Simulation summary

Task: estimate the HSE06 result for Ag1 In1 Ti1 (space group F-43m).
Answer: cell volume per atom 20.7 Å3/atom

Task: estimate the PET-OMat-S (machine-learned potential) result for LiMoOsAl (space group F-43m) (-1.2% biaxial strain in the (001) plane).
Answer: cell volume per atom 13.8 Å3/atom

Q: What does HSE12 give for Al1 Fe2 Zr2 (space group Immm)?
A: The cell volume per atom is 15.9 Å3/atom.

Q: What does PBEsol give for CsRb3C4N4 (space group Fmm2)?
A: The cell volume per atom is 26.8 Å3/atom.

In the lab, unstrained SiO2 (P3121) shows a volume of 12.56 Å³/atom (diffraction).
Q: What does PBEsol give for low quartz (silicon(IV) oxide) (biaxially strained by -2% in the (0001) plane)?
A: The cell volume per atom is 12.4 Å3/atom.

Task: estimate the r2SCAN result for Hf3TiC2Ge2 (space group P3m1).
Answer: cell volume per atom 15.2 Å3/atom

Task: estimate the MACE-MPA-0 (machine-learned potential) result for Ga3 Ir2 Pd1 (space group P4/mmm).
Answer: cell volume per atom 14.4 Å3/atom

Task: estimate the PBEsol result for Br1 Cl2 F4 I1 K4 (space group Amm2).
Answer: cell volume per atom 23.6 Å3/atom

Task: estimate the PET-OMat-S (machine-learned potential) result for chalcopyrite CdSnAs2 (space group I-42d) (-1% biaxial strain in the (100) plane).
Answer: cell volume per atom 29.4 Å3/atom

Q: What does r2SCAN+rVV10 give for Cu3 V1 (space group Fm-3m)?
A: The cell volume per atom is 11.8 Å3/atom.

Q: What does PBEsol give for Ni6BiSb (space group Cmmm)?
A: The cell volume per atom is 12.9 Å3/atom.

Q: What does r2SCAN+SOC give for As1 Zr3 (space group Pm-3n)?
A: The cell volume per atom is 20.3 Å3/atom.

Q: What does vdW-DF3-opt1 give for Ni1 Pd1 Sn4 (space group P4/mmm) (at a pressure of 6 GPa)?
A: The cell volume per atom is 20.0 Å3/atom.

Task: estimate the OFR2 result for N1 Sb1 Ti2 (space group P6_3/mmc).
Answer: cell volume per atom 14.3 Å3/atom

Q: What does r2SCAN give for Cd1 Mg1 Se3 Zn1 (space group Imm2)?
A: The cell volume per atom is 25.9 Å3/atom.

Q: What does OFR2 give for Cu1 Mg1 Ti1 Zn1 (space group F-43m)?
A: The cell volume per atom is 14.8 Å3/atom.